Calculated properties

HSE06 hybrid DFT predicts that Cs3P7 [R3] has a calculated min. direct gap of 1.78 eV.

DFT (PBE) gives orthorhombic CoHfB [#62] an E_form of -0.6 eV/atom.

DFT (PBE) gives cubic AlPt2Lu [#225] a net magnetic moment μ of 0.0 μ_B/atom.

r2SCAN meta-GGA predicts that CuZn2AlTe4 [I-4] has an E_form of -0.5 eV/atom.

DFT (PBE) predicts that orthorhombic NiWB2 [#62] has a calculated density of 11.84 g/cm³, a formation energy with respect to competing phases of 16 meV atom⁻¹, an E_coh per atom of 6.75 eV/atom and a DOS(E_F) of 0.24 per eV per atom.

DFT (PBE) gives tetragonal LuCsO2 [#129] an E_form of -2.6 eV/atom.

DFT (PBE) gives tetragonal PdLuN [#123] an E_form of -0.9 eV/atom.

r2SCAN+rVV10 predicts that monoclinic CuAg2SbS3 [#9] has a calculated density of 5.65 g/cm³ and an E_coh per atom of 3.42 eV/atom.

r2SCAN+U predicts that monoclinic MgFeS2O8 [#12] has a largest atom-resolved magnetic moment of 3.46 Bohr magnetons, a μ_0M_s of 0.00 T and an energy of the lowest non-ferromagnetic order relative to the ferromagnetic state of -1 meV per magnetic atom.

r2SCAN+U predicts that tetragonal U4Li2O13 [#139] has a calculated band gap of 2.0 eV.

Measurements on SrGeO3 (Pm-3m) find a smallest direct gap of 3.5 eV (cubic perovskite). Measurements on SrGeO3 (triclinic, P-1) find a density of 4.47 g/cm³ (direct density measurement). HSE06 hybrid DFT gives cubic strontium germanate [#221] a calculated min. direct gap of 2.81 eV, a calculated density of 6.32 g/cm³ and a formation energy with respect to competing phases of 123 meV atom⁻¹.

HSE06 hybrid DFT gives tetragonal sodium lutetium tungstate [#82] a calculated band gap of 5.2 eV.

r2SCAN+rVV10 gives monoclinic CrSI [#11] a largest atom-resolved magnetic moment of 2.80 Bohr magnetons, a μ_0M_s of 0.46 T and an energy of the lowest non-ferromagnetic order relative to the ferromagnetic state of 1 meV per magnetic atom.

r2SCAN meta-GGA gives tetragonal Mn4CN2 [#123] a cell volume per atom of 10 A^3/atom.

r2SCAN+rVV10 predicts that TlCuAu4S3 [Cc] has a net magnetic moment μ of 0.0 μ_B/atom.

r2SCAN meta-GGA gives orthorhombic RuCoCeAs2 [#67] a cell volume per atom of 17 A^3/atom.